First-principles data

[r2SCAN] MgPt7Ge2 (I4/mmm): average volume per atom = 16.0 A^3/atom
[r2SCAN+rVV10] AuSn3Se2 (I4/mmm): elastic shear modulus = 26 GPa, Young's modulus E = 68 GPa
[r2SCAN+U+rVV10] VMo2O6 (P42/mnm): maximum local moment m_max = 1.13 Bohr magnetons, J_s = 0.59 T, spin polarization ratio at the Fermi energy (absolute value) = 100 %, lowest energy among non-FM spin configurations, referenced to FM = 17 meV per magnetic atom
[r2SCAN] RuAs12O20 (I23): formation enthalpy = -1.02 eV per atom
[r2SCAN+rVV10] antimony(III) sulfide (Pnma): a-axis lattice thermal conductivity at 300 K (r2SCAN, phonon BTE) = 0.57 W/(m K), r2SCAN lattice thermal conductivity κ_L in the b direction at 300 K from the phonon Boltzmann equation = 2.65 W/(m K), κ_L,c(300 K) from DFT (r2SCAN) + phonon BTE = 0.87 W/(m K), thermal-conductivity-weighted median phonon mean free path at 300 K from r2SCAN BTE calculations = 13.6 nm, directionally averaged lattice thermal conductivity κ_l at 300 K for a monoisotopic composition (Peierls–Boltzmann equation, r2SCAN) = 1.37 W/(m K), four-phonon contribution to the total scattering rate of heat-carrying phonons at 300 K (BTE, r2SCAN) = 14.0 %; vs experimental value: thermal conductivity 1.3 W/(m K) (300 K)
[r2SCAN+rVV10] Y4Te2SeS4 (C2/m): compression modulus = 60 GPa
[phonons at Γ and the response to a field (r2SCAN+rVV10)] SrZnOSe (P63mc), temperature: 600, carriers: holes, doping: 19: ε_s (AMSET input) = 10.1, effective polar phonon energy = 36 meV
[r2SCAN] Sc4SeS5 (C2/m): a-axis lattice thermal conductivity at 300 K (r2SCAN, phonon BTE) = 4.66 W/(m K), r2SCAN lattice thermal conductivity κ_L in the b direction at 300 K from the phonon Boltzmann equation = 8.29 W/(m K), κ_L,c(300 K) from DFT (r2SCAN) + phonon BTE = 2.99 W/(m K), thermal-conductivity-weighted median phonon mean free path at 300 K from r2SCAN BTE calculations = 26.6 nm, directionally averaged lattice thermal conductivity κ_l at 300 K for a monoisotopic composition (Peierls–Boltzmann equation, r2SCAN) = 5.27 W/(m K), four-phonon contribution to the total scattering rate of heat-carrying phonons at 300 K (BTE, r2SCAN) = 6.0 %
[r2SCAN+rVV10] Cu2MgGeTe4 (I-42m): average volume per atom = 28.0 A^3/atom
[r2SCAN+rVV10] wurtzite zinc telluride (P63mc) (remark: without LO-TO splitting): top zone-centre optical mode = 182 cm⁻¹; vs experimental value: ZnTe (F-43m): highest zone-centre phonon 176.8 cm⁻¹ (inelastic neutron scattering at room temperature)
[r2SCAN+U] MnCr2O4 (Fd-3m): r2SCAN+U BTE phonon MFP at 50% thermal conductivity accumulation at 300 K = 163.0 nm, r2SCAN+U BTE 4ph share of heat-carrying phonon scattering at T = 300 K = 3.0 %
[r2SCAN] Ba3Sc4O9 (R-3), temperature: 300: largest eigenvalue of κ_lat (r2SCAN, phonon BTE, T = 300 K) = 2.80 W/(m K), directionally averaged lattice thermal conductivity κ_l at 300 K for a monoisotopic composition (Peierls–Boltzmann equation, r2SCAN) = 2.74 W/(m K), four-phonon contribution to the total scattering rate of heat-carrying phonons at 300 K (BTE, r2SCAN) = 11.9 %, thermal-conductivity-weighted median phonon mean free path at 300 K from r2SCAN BTE calculations = 4.6 nm, a-axis lattice thermal conductivity at 300 K (r2SCAN, phonon BTE) = 2.80 W/(m K), r2SCAN lattice thermal conductivity κ_L in the b direction at 300 K from the phonon Boltzmann equation = 2.80 W/(m K)
[r2SCAN] Gd3Ni6Al2 (Im-3m): computed band gap E_g = 0.00 eV
[r2SCAN] 6H-perovskite LiBa3Os2O9, (10-10) slab: work function = 3.21 eV
[r2SCAN+U] K2NiF4-type CaNdAlO4 (I4mm), (001) slab (remark: may be polar): surface energy γ = 1.36 J/m^2
[r2SCAN, harmonic] LaPtAu2 (C2/c): highest optical phonon frequency at the Gamma point calculated with r2SCAN without LO/TO splitting = 168 cm⁻¹, largest-magnitude imaginary frequency in the r2SCAN phonon spectrum (shown as negative, 0 if none) = -20 cm⁻¹, r2SCAN-calculated lowest optical vibrational frequency at Γ (minus sign for imaginary modes) = 24 cm⁻¹, highest frequency in the r²SCAN phonon dispersion = 168 cm⁻¹, minimum r2SCAN phonon frequency at cell-doubling zone-boundary points (negative if imaginary) = -20 cm⁻¹